{"compound": "tellurium trioxide", "space_group": "R-3c, rhombohedral", "expt.": "band gap = 3.1 eV (reanalysis of a published diffuse reflectance spectrum)", "method": "r2SCAN", "computed bandgap energy [eV]": 1.81}
{"compound": "BaSrMnWO6", "space_group": "R-3m, rhombohedral", "system": "2:2 superlattice", "method": "RPBE", "remark": "doubtful: it includes the strain energy of another functional's geometry", "heat of formation [eV per atom]": -2.26}
{"compound": "NbNi3", "space_group": "Pmmn", "expt.": "volume = 12.32 Å³/atom (diffraction)", "method": "SCAN", "cell volume per atom [Å³ per atom]": 11.9}
{"compound": "CdMg3Se2S2", "space_group": "Cm, monoclinic", "system": "1:1 superlattice", "method": "PET-MAD-S 1.6+D3(BJ) (machine-learned potential)", "Debye characteristic temperature from elastic data [K]": 265.1}
{"compound": "BaFCl", "space_group": "P4/nmm, tetragonal", "method": "PBEsol", "harmonic average of the effective mass of holes over crystal directions [m₀]": 1.409}
{"compound": "Ti4AlInN2", "space_group": "P-3m1", "system": "2 + 2 superlattice", "method": "PET-MAD-S 1.6 (machine-learned potential)", "heat of formation [eV per atom]": -1.27}
{"compound": "Fe2CuPtNi4", "space_group": "P2/m, monoclinic", "system": "1:1 superlattice", "method": "SevenNet-0 (machine-learned potential)", "cell volume per atom [Å³ per atom]": 11.8}
{"compound": "AlInGa2As4", "space_group": "P-4m2", "system": "1 + 1 superlattice", "method": "optB88-vdW", "electron effective mass [m₀]": 0.03}
{"compound": "Ga3PAsSb", "space_group": "Imm2, orthorhombic", "method": "PET-MAD-S 1.6+D3(BJ) (machine-learned potential)", "heat of formation [eV per atom]": -0.35}
{"compound": "3R-MoSSe", "method": "LDA", "electron effective mass [m₀]": 0.54}
{"compound": "ZnGeAsP", "space_group": "P-4", "system": "2 + 2 superlattice", "method": "PBEsol", "electron effective mass [m₀]": 0.06}
{"compound": "TlGaSeTe", "system": "ultrathin sheet, 2L, θ = 180°, Te-over-hollow registry", "method": "PBE+D3(BJ)", "remark": "doubtful", "electron work function [eV]": 4.50}
{"compound": "InGaSeTe", "system": "ultrathin sheet, bilayer, 180° twist, Se on top of In", "method": "PBE0@PBE", "computed direct band gap [eV]": 1.454}
{"compound": "Ta2Nb2CN2", "space_group": "Pmm2, orthorhombic", "system": "2:2 superlattice", "method": "PET-OMat-S (machine-learned potential)", "heat of formation [eV per atom]": -0.84}
{"compound": "AuCuPd", "space_group": "P2/c, monoclinic", "system": "2:2 superlattice", "method": "PET-OMat-S (machine-learned potential)", "cell volume per atom [Å³ per atom]": 15.2}
{"compound": "CoNiCu2", "space_group": "P2/c, monoclinic", "system": "2:2 superlattice", "method": "EAM (force field)", "incompressibility [GPa]": 141}
{"compound": "InGaPAs", "space_group": "P3m1", "method": "PET-MAD-S 1.6 (machine-learned potential)", "heat of formation [eV per atom]": -0.38}
{"compound": "H2CaCdO2Cl2", "space_group": "P3m1, trigonal", "system": "2:2 superlattice", "method": "SevenNet-0 (machine-learned potential)", "cell volume per atom [Å³ per atom]": 16.4}
{"compound": "molybdenum ditelluride", "system": "ultrathin sheet, bilayer, 180° twist, Te on top of Mo", "method": "rev-vdW-DF2", "length of lattice vector a [Å]": 3.532, "average nearest-neighbor distance [Å]": 2.729, "out-of-plane distance between the outermost atoms [Å]": 10.66, "vertical separation of the two layer centers [Å]": 7.035}
{"compound": "Fe2CoNiB4", "space_group": "Pm, monoclinic", "system": "2:2 superlattice", "method": "PBE", "magnetic moment per atom [μB/atom]": 0.17}
{"compound": "GeBi2SeTe3", "system": "ultrathin sheet, bilayer, parallel stacking, Se over Te", "method": "LDA", "remark": "doubtful", "electron work function [eV]": 4.37}
{"compound": "BST50", "space_group": "P4/mmm, tetragonal", "system": "1:1 superlattice", "method": "r2SCAN", "cell volume per atom [Å³ per atom]": 12.3}
{"compound": "ScGaS3", "system": "ultrathin sheet, bilayer, parallel stacking, S over Ga", "method": "LDA", "computed bandgap energy [eV]": 0.00}
{"compound": "Ca2ScReO6", "space_group": "Fm-3m, cubic", "method": "r2SCAN", "remark": "doubtful", "magnetic moment per atom [μB/atom]": 0.20}